Simulation summary

Within r²SCAN+rVV10, Zr2PdS4 (space group #6) (spin polarisation off) is found to have an atomic volume of 20.7 Å^3/atom.

Cs3Sb2I6Cl3 (space group #164) was studied in HSEsol, where its atomic volume equals 40.1 Å^3/atom.

In2Au2Mg3 (space group #139) was studied in GGA-PBE, where its atomic volume equals 21.1 Å^3/atom.

NbAlMg2O6 (space group #155) was studied in r²SCAN, where its atomic volume equals 10.2 Å^3/atom.

PbPd2Sr5 (space group #140) was studied in r²SCAN, where its atomic volume equals 33.8 Å^3/atom.

Within GGA-PBE, RbBS3 (space group P21/c) is found to have an atomic volume of 25.1 Å^3/atom. In experiments on it, the volume is 23.33 Å³/atom (diffraction).

MgTlCsSe2 (space group #119) was studied in HSEsol, where its atomic volume equals 33.2 Å^3/atom.

CoWP (space group #189) was studied in r²SCAN, where its atomic volume equals 12.0 Å^3/atom.